Computed values

cubic WNa2O4, P = 5 GPa
functional: HSE06@PBE
calculated direct gap Eg,dir: 6.785 eV

rhombohedral NbKO3, P = 4 GPa
functional: HSE06@PBE
calculated direct gap Eg,dir: 4.627 eV

Ga4PAs3 (Pm)
functional: GW (G0W0 from PBEsol)
calculated direct gap Eg,dir: 1.400 eV
lab value: Ga4PAs3 (alloy, F-43m): band gap 1.72 eV (film, photoluminescence)

Al2PAs (#160)
functional: r²SCAN
calculated direct gap Eg,dir: 2.623 eV

potassium lanthanum titanium oxide (KLaTi2O6) (#38), uniaxially strained by +2% along [001]
functional: GGA-PBE
calculated direct gap Eg,dir: 2.688 eV

hafnium tin oxide (HfSn3O8) (#21), lattice fixed to that of HfTi3O8
functional: r²SCAN
calculated direct gap Eg,dir: 4.401 eV

lithium silver copper antimonide (Li4AgCuSb2) (#160)
functional: HSE
calculated direct gap Eg,dir: 1.158 eV

hafnium zirconium sulfide (Hf2ZrS6) (#148), +1.5% (0001) biaxial strain
functional: PBE+D3(BJ)
calculated direct gap Eg,dir: 1.535 eV